First-principles data

At the HSE06 level, platinum on the indium site (Pt(In)) in orthorhombic InS (#58) (1 in 16) (remark: doubtful) shows a theoretical max. energy gap near E_F of 0.465 eV and a theoretical HOMO-LUMO energy gap ΔE_HL of 0.000 eV. As measured, undoped InS (Pnnm) has a band gap of 1.9 eV (single crystal, 300 K, optical measurements). At the HSE06 level, a neutral missing selenium atom (v(Se)) (site 4 of 5) in Hg6SSe5 (#8) (24-atom cell) shows a theoretical max. energy gap near E_F of 0.619 eV and a theoretical HOMO-LUMO energy gap ΔE_HL of 0.619 eV. At the DD-r2SCANH level, a neutral missing bromine atom (v(Br)) (site 6 of 6) in YLi2CsBr6 (#1) (30-atom cell) shows a theoretical max. energy gap near E_F of 4.393 eV, a theoretical HOMO-LUMO energy gap ΔE_HL of 2.681 eV, a total spin magnetic moment of the cell of 1 μB and a maximum atom-resolved spin moment of 0.165 μB. According to PBEsol, potassium on the lanthanum site (K(La)) in monoclinic TaLaO4 (#14) (1 in 4) has a theoretical max. energy gap near E_F of 2.971 eV and a theoretical HOMO-LUMO energy gap ΔE_HL of 0.328 eV. At the M11 level, tellurium on the selenium site (Te(Se)) (site 3 of 3) in Zn5Mg3S5Se3 (#156) (1 in 12) shows a theoretical max. energy gap near E_F of 7.171 eV and a theoretical HOMO-LUMO energy gap ΔE_HL of 7.171 eV. At the HISS level, molybdenum on the gallium site (Mo(Ga)) (4-fold site) in α-Ga4GeO8 (12.5% Mo) (remark: doubtful: the cells may differ in a second way, such as a distortion that only some of them made, so their differences needn't come from the stated change) shows a theoretical max. energy gap near E_F of 2.305 eV, a theoretical HOMO-LUMO energy gap ΔE_HL of 2.305 eV, a total spin magnetic moment of the cell of 3 μB and a maximum atom-resolved spin moment of 1.843 μB. According to HISS, phosphorus on the tellurium site (P(Te)) in Cd8S5SeTe2 (#25) (1 in 4) (remark: doubtful) has a theoretical max. energy gap near E_F of 1.071 eV and a total spin magnetic moment of the cell of 1 μB. At the HSE06 level, tin on the antimony site (Sn(Sb)) (site 2 of 3) in Al2In2PSb3 (#1) (1 in 12) shows a theoretical max. energy gap near E_F of 0.452 eV and a theoretical HOMO-LUMO energy gap ΔE_HL of 0.000 eV. At the DD-r2SCANH level, a neutral missing nitrogen atom (v(N)) (3-fold site) in HPN2 (#19) (32-atom cell) (remark: doubtful) shows a theoretical max. energy gap near E_F of 3.768 eV. At the HSE06 level, silicon on the phosphorus site (Si(P)) (6-fold site) in KP (#19) (1 in 16) shows a theoretical max. energy gap near E_F of 0.898 eV, a theoretical HOMO-LUMO energy gap ΔE_HL of 0.898 eV, a total spin magnetic moment of the cell of 1 μB and a maximum atom-resolved spin moment of 0.207 μB. At the WC level, ScAlO3 perovskite (Pnma) shows a theoretical max. energy gap near E_F of 4.605 eV and a theoretical HOMO-LUMO energy gap ΔE_HL of 4.605 eV. According to HSE06, iodine on the tellurium site (I(Te)) (site 1 of 2) in Zn7CdS6Te2 (#156) (16.7% I) (remark: doubtful) has a theoretical max. energy gap near E_F of 0.872 eV. At the PBEsol level, tellurium on the chlorine site (Te(Cl)) (site 1 of 2) in AuCs4HCl2 (#10) (1 in 8) shows a theoretical max. energy gap near E_F of 2.164 eV and a theoretical HOMO-LUMO energy gap ΔE_HL of 0.000 eV. At the HSE06 level, a neutral missing scandium atom (v(Sc)) (site 3 of 5) in AlSc5YN7 (#8) (42-atom cell) (remark: doubtful: the moment doesn't fit the electron count, so bands are partly filled on this k-mesh) shows a theoretical max. energy gap near E_F of 0.709 eV, a theoretical HOMO-LUMO energy gap ΔE_HL of 0.000 eV, a total spin magnetic moment of the cell of 2.25 μB and a maximum atom-resolved spin moment of 0.693 μB. According to HSE06, Ga2B3N5 (#8) has a theoretical max. energy gap near E_F of 4.214 eV and a theoretical HOMO-LUMO energy gap ΔE_HL of 4.214 eV. According to r²SCAN, N substituting for O (next to 3 Zr) in PbZrO3 (P21/c) (1 in 24) has a theoretical max. energy gap near E_F of 1.974 eV and a theoretical HOMO-LUMO energy gap ΔE_HL of 1.242 eV. At the HSE06 level, sodium on the lithium site (Na(Li)) in BaLiSb (#194) (1 in 8) shows a theoretical max. energy gap near E_F of 1.208 eV and a theoretical HOMO-LUMO energy gap ΔE_HL of 1.208 eV. According to r²SCAN, a neutral missing selenium atom (v(Se)) (next to 1 Cu, 2 Sc and 1 Zr) in ZrCuScSe4 (#74) (28-atom cell) has a theoretical max. energy gap near E_F of 0.243 eV and a theoretical HOMO-LUMO energy gap ΔE_HL of 0.000 eV. According to r2SCAN+D3(BJ)-ATM, P substituting for O in cubic BaZrO3 (Pm-3m) (1 in 24) has a theoretical max. energy gap near E_F of 1.397 eV and a theoretical HOMO-LUMO energy gap ΔE_HL of 0.653 eV. When undoped BaZrO3 (Pm-3m) is measured, the band gap is 4.93 eV (powder, diffuse reflectance). According to HSE03, a neutral missing oxygen atom (v(O)) (next to 1 Cd, 1 Sn and 2 Zn) in Sn2Zn3CdO8 (#166) (28-atom cell) has a theoretical max. energy gap near E_F of 1.317 eV and a theoretical HOMO-LUMO energy gap ΔE_HL of 1.317 eV. At the LDA level, Tl substituting for Cd in CdP2 (Pna21) (1 in 8) shows a theoretical max. energy gap near E_F of 0.818 eV and a theoretical HOMO-LUMO energy gap ΔE_HL of 0.000 eV. Experiment gives undoped CdP2 (P43212) a band gap of 2.02 eV (single crystal, 293 K). According to HSE06, tantalum on the indium site (Ta(In)) in CuAu-ordered InCuS2 (#115) (1 in 8) has a theoretical max. energy gap near E_F of 1.163 eV and a theoretical HOMO-LUMO energy gap ΔE_HL of 0.425 eV. Experimentally, undoped InCuS2 (chalcopyrite, I-42d) has a band gap of 1.55 eV (direct). At the HSE06 level, a neutral missing selenium atom (v(Se)) (site 2 of 6) in Zn3Cd2MgSe6 (#156) (36-atom cell) shows a theoretical max. energy gap near E_F of 2.105 eV and a theoretical HOMO-LUMO energy gap ΔE_HL of 2.105 eV. According to GW (G₀W₀@r2SCAN), a neutral missing sulfur atom (v(S)) in Pb7S6Se (#148) (28-atom cell) has a theoretical max. energy gap near E_F of 0.620 eV and a theoretical HOMO-LUMO energy gap ΔE_HL of 0.620 eV.